At the SevenNet-0 (machine-learned potential) level, W (space group Fm-3m) shows a volume per atom of 16.5 Å^3/atom. When W (Im-3m) is measured, the volume is 15.85 Å³/atom (diffraction).
According to HSE06@PBE, Ag2Ge2O3 (space group R-3m) (at 6 GPa) has a computed Eg of 2.20 eV.
According to DFT (PBE), the indium aluminum oxide InAlO₃ (space group #221) has a DOS within ~0.2 eV of EF of 0.261 states/eV per atom.
According to GFN1-xTB (tight binding), the tin silicide SnSi₃ (space group #115) (+1.5% biaxial strain in the (001) plane) has a softest optical mode frequency at q = 0 (negative if unstable) of 75.50 cm-1.
According to PET-MAD-S 1.6 (machine-learned potential), the niobium tungsten molybdenum carbide NbW₄MoC₆ (space group #187) has a volume per atom of 10.7 Å^3/atom.
According to HSE06@PBE, CaCdO2 (space group P4/mmm) (+1.2% biaxial strain in the (001) plane) has a computed min. direct gap of 2.527 eV. Experiment gives unstrained Cd0.5Ca0.5O (alloy, Fm-3m) an optical gap of 2.83 eV.
At the r2SCAN meta-GGA level, Sn3SSeTe (space group P3m1) shows a bulk modulus of 34 GPa.
According to DFT-LDA, the hafnium chromium nitride HfCrN₂ (space group #187) (on the lattice of HfWN2) (remark: doubtful) has a DOS within ~0.2 eV of EF of 0.408 states/eV per atom and an average electron speed at the Fermi level of 1.539 10⁵ m/s.
At the r2SCAN+rVV10 level, GeBiSb₃Te₇ (space group #156) (-1.5% biaxial strain in the (0001) plane) shows a computed Eg of 0.45 eV.
At the GFN1-xTB (tight binding) level, the indium gallium nitride InGa₅N₆ (space group #156) (+3% biaxial strain in the (0001) plane, other dimensions held) shows a strain-induced change in total energy of 15.78 meV atom⁻¹ and an average in-plane normal stress (+ tensile, − compressive) of 5.795 GPa.
According to DFT (PBE), rhombohedral lanthanum ferrite (space group #167) (spins alternating (0001) planes) has a largest on-site spin moment of 3.731 μ_B. In the lab, LaFeO3 (orthorhombic perovskite, Pnma) shows an ordered moment of 4.6 μB (for Fe).
According to HSE06 hybrid DFT, TiGeO₄ (space group #47) (+2% uniaxial strain along [100], other dimensions held) has a computed Eg of 2.79 eV.
At the DFT (PBEsol) level, the zinc cadmium tungsten oxide ZnCdW₂O₆ (space group #155) (-1.5% biaxial strain in the (0001) plane) shows an a of 5.451 Å, a lattice parameter c of 12.88 Å, a crystallographic density Dx of 9.644 g/cm^3, a mean nearest-neighbour (NN) spacing of 2.015 Å, a smallest first-neighbour distance of zinc of 2.027 Å and a longest center-to-vertex distance in the Zn coordination polyhedron of 2.027 Å.
According to DFT (PBE), the platinum nickel silicide PtNiSi₂ (space group #31) has a DOS within ~0.2 eV of EF of 0.299 states/eV per atom.
At the rev-vdW-DF2 level, Zn₃GeO₄ (space group #160) shows a crystallographic density Dx of 5.494 g/cm^3, a mean nearest-neighbour (NN) spacing of 1.994 Å, an a of 3.369 Å, a lattice parameter c of 30.70 Å and an average Zn-site bond length (4 nearest neighbors) of 2.064 Å.
At the r2SCAN meta-GGA level, Y2MnIrPb2 (space group P-4m2) shows a N(EF) of 0.546 states/eV per atom, a spin polarisation in the vicinity of the Fermi level of 67.92 % and a largest on-site spin moment of 4.016 μ_B.
According to HSE06@PBE, Tl6BiSbO6 (space group Cm) has a computed min. direct gap of 2.264 eV.
At the revPBE level, the zirconium titanium molybdenum nitride ZrTi₂MoN₄ (space group #160) shows a computed Eg of 0.00 eV.
At the r2SCAN meta-GGA level, intermetallic Mo₂CoNi₂ (space group #107) (remark: doubtful: it includes the strain energy of another functional's geometry) shows a ΔEf of 0.12 eV atom⁻¹.
At the PBE+U level, the potassium chromium tin oxide KCrSnO₄ (space group #9) shows a ΔEf of -1.91 eV atom⁻¹.
At the HSE03 level, cubic perovskite yttrium orthoaluminate (space group #221) shows a computed min. direct gap of 4.770 eV.
At the DFT (PBE) level, 2H-MoTe2 (space group P63/mmc) (+3.6% uniaxial strain along [1-100], other dimensions held) shows a computed Eg of 0.63 eV. Experiment gives unstrained MoTe2 (2H, P63/mmc) a band gap of 1.0 eV (indirect, bulk).
According to DFT-LDA, the calcium lanthanum hafnium oxide CaLa₂HfO₆ (space group #14) has an electron band mass of 1.74 m_0.
At the r2SCAN meta-GGA level, LuTaO₄ (lutetium tantalate) (space group #115) (at 6 GPa) shows a volume per atom of 10.7 Å^3/atom. Measurements on LuTaO4 (P2/c) at ambient pressure find a volume of 11.92 Å³/atom (diffraction).